First-principles data

Ca4N2HI (No. 166)
functional: LDA (VWN)
calculated E_gap: 2.01 eV

K2HfCl2I4 (No. 12), under uniaxial strain of +1.2% in the [001] direction
functional: GW (G0W0@r²SCAN)
calculated E_gap: 4.37 eV

ordered BaTi0.5Zr0.5O3 (No. 38)
functional: r²SCAN
calculated E_gap: 3.21 eV
measured: BaTi0.5Zr0.5O3 (alloy, Pm-3m): band gap = 3.3 eV (diffuse reflectance)

Ga5As4Sb (R3m), at 6 GPa
functional: HSE
calculated E_gap: 0.84 eV